Computed values

formula & space group & system & method & remark & result & lab value \\
\hline
CdAu$_{2}$SiO$_{4}$ & I$\bar{4}$, No. 82 & - & HSE06 & - & cell volume per atom 13.7 Å^3/atom & - \\
ThCu$_{3}$ & P6$_{3}$/mmc, No. 194 & - & r2SCAN & - & magnetization M 0.00 μB per atom & - \\
MgTiN$_{2}$ & R$\bar{3}$m, No. 166 & - & the Wannier-Mott model (on r2SCAN's masses and permittivity) & by the Wannier-Mott model & calculated E$_{b}$ of the optical-gap exciton 0.04 eV & - \\
Dy$_{6}$TmS$_{8}$ & Fm$\bar{3}$m, No. 225 & - & r2SCAN & - & ΔH$_{f}$ -2.35 eV atom⁻¹ & - \\
CsCdAuS2 & Cmme & - & r2SCAN & - & calculated lowest direct bandgap 2.88 eV & - \\
rhombohedral LaFeO$_{3}$ & - & - & r2SCAN+U & - & largest atomic magnetic moment 3.92 μB; saturation magnetization 0.00 T; energy by which FM order is favored over the best competing order -252 meV per magnetic atom & LaFeO3 (Pnma): saturation magnetisation 0.008294 T (weak ferromagnetism of canted antiferromagnet); LaFeO3 (orthorhombic perovskite, Pnma): ordered moment 4.6 μB (for Fe) \\
Ti$_{2}$Ge & P$\bar{6}$2m, No. 189 & - & r2SCAN & - & bulk modulus B$_{0}$ 141 GPa & - \\
Zn3TeS2 & Imm2 & - & HSE06 & - & magnetization M 0.00 μB per atom & - \\
CuIn3P2Te2 & P-4m2 & - & derived from HSE06, and from the study of doping limits (r2SCAN+rVV10, against HSE06's band edges) & - & width of the Fermi-level window between the doping limits 0.65 eV & - \\
Sc$_{3}$SiSe$_{2}$ & C2/c, No. 15 & - & r2SCAN & - & crystal elongation from the Wulff construction 1.02; flatness of the crystal's equilibrium form 1; area-averaged γ of the equilibrium crystal shape (ECS) 0.672 J/m²; nanoparticle formation energy (size 5 nm) -1.417 eV atom⁻¹; sphericity (Wulff construction) 0.81 & - \\
Bi2MgMnO6 & R3 & - & r2SCAN+U & - & magnetization M 0.00 μB per atom & - \\
rocksalt TiC & - & - & r2SCAN & - & surface energy γ of the lowest-energy face in its most stable termination at the carbon-rich limit 1.78 J/m²; work function Φ for the most stable facet and termination at the C-rich limit 4.61 eV & - \\
MgBeSe$_{2}$ & I$\bar{4}$2d, No. 122 & - & r2SCAN+rVV10 & - & ΔH$_{f}$ -1.16 eV atom⁻¹ & - \\
In$_{2}$(CN$_{2}$)$_{3}$ & R$\bar{3}$c, No. 167 & ion: Cu, by: interstitial, directions: 1 & a search for hops corrected in HSE06 (with a learned potential, which alone relaxed some or all structures) & - & lowest barrier to long-range interstitial Cu migration with the HSE06 hybrid functional 1.263 eV & - \\
Pd2B & P-3m1 & (0001) surface & r2SCAN & - & vacuum work function 4.69 eV & - \\
Hf$_{2}$ZrN & R$\bar{3}$m, No. 166 & - & r2SCAN & - & bulk modulus B$_{0}$ 147 GPa & - \\
La$_{2}$(SO$_{4}$)$_{3}$ & R$\bar{3}$c, No. 167 & - & r2SCAN & - & cell volume per atom 19.6 Å^3/atom & - \\
BaPt & P6$_{3}$/mmc, No. 194 & (10$\bar{1}$2) facet & r2SCAN & - & surface formation energy 0.69 J/m² & - \\
GdRh & Pm-3m & - & r2SCAN & - & ΔH$_{f}$ -0.78 eV atom⁻¹ & formation enthalpy -144.8 kJ/mol (powder, direct synthesis calorimetry) \\
Ba$_{5}$Bi$_{2}$O$_{2}$ & P4/mmm, No. 123 & - & r2SCAN+rVV10 & - & cell volume per atom 33.9 Å^3/atom & - \\
SrCaCuGe$_{3}$ & Fmmm, No. 69 & - & r2SCAN+rVV10 & - & ΔH$_{f}$ -0.61 eV atom⁻¹ & - \\
YNiO$_{3}$ & Pnma, No. 62 & (121) facet & r2SCAN & on (121), next to Ni and O & kinetic barrier to dissociation of surface-bound H$_{2}$ with the r2SCAN meta-GGA 0.30 eV; H$_{2}$ dissociation barrier starting from the gas-phase molecule at the r2SCAN level 0.15 eV; DFT-r2SCAN energy of side-by-side H$_{2}$ dissociation products -1.83 eV; r²SCAN transition state energy for dissociative chemisorption of H$_{2}$ 0.15 eV & - \\
Hf$_{2}$ZrC$_{2}$ & C2/m, No. 12 & - & r2SCAN & - & cell volume per atom 15.2 Å^3/atom & - \\
Ba8Ti3Nb4O24 & P3m1 & - & G0W0 from r2SCAN & - & calculated electronic energy gap E$_{g}$ in the G0W0 approximation 3.83 eV & - \\